[PET-OMat-S (machine-learned potential)] Al3Ga3Sb2N4 (Cm): formation energy = -0.40 eV/atom
[DFT-PBEsol] Mn3V3Si2 (Pm): volume = 11.4 Å³/atom
[DFT-PBE] thortveitite-type copper(II) pyrophosphate, in the Mn2P2O7 lattice: mean distance to the nearest neighbour = 1.662 Å, mean distance from the Cu site to its 6 nearest neighbours = 2.221 Å
[DFT (LDA)] GeSi2 (Imm2): theoretical band gap = 0.48 eV
[DFT-PBE] SnSi3Ge4 (Pmm2): theoretical band gap = 0.26 eV
[DFT-PBEsol] SiGe (R3m), +1% biaxial strain in (0001), no Poisson relaxation: lowest optical phonon at the zone centre (negative if imaginary) = 85.51 cm⁻¹
[PET-OMat-S (machine-learned potential)] WAl4 (Cm), -0.5% biaxial strain in the (010) plane: volume = 16.0 Å³/atom
[DFT (LDA)] A15 Mo3Si (Pm-3n), +1.5% shear strain between [110] and [001] (remark: doubtful): density of states within about 0.2 eV of the Fermi level = 0.488 states/eV per atom
[HSE06@PBE] 3R-tungsten disulphide, pressurized to 4.5 GPa: theoretical smallest direct gap = 2.482 eV [experiment: WS2 (3R, R3m) at ambient pressure: smallest direct gap = 2.06 eV (77 K, A exciton transition energy, exciton binding not added)]
[PET-OMat-S (machine-learned potential)] SnIn3Cu2 (Amm2) (remark: without LO-TO splitting): highest zone-center phonon = 166 cm-1
[r2SCAN+rVV10] orthorhombic tin monoselenide (Pnma): density = 6.015 g/cm³, mean distance to the nearest neighbour = 2.752 Å, lattice constant a = 11.59 Å, lattice constant b = 4.127 Å, lattice constant c = 4.566 Å, shortest distance from Sn to another atom = 2.752 Å [experiment: density = 6.179 g/cm³ (273 K), a = 11.507, b = 4.155, c = 4.447 Å (orthorhombic GeSe-type, Pnma setting, powder diffraction, on the paper's own axes)]
[vdW-DF2] Pt3Mn (P4/mmm), in the MnZn3 lattice: density of states within about 0.4 eV of the Fermi level = 0.859 states/eV per atom, largest spin moment on one atom = 3.712 μB [experiment: unstrained Pt3Mn (Cu3Au type, Pm-3m): ordered moment = 3.64 μB (for Mn)]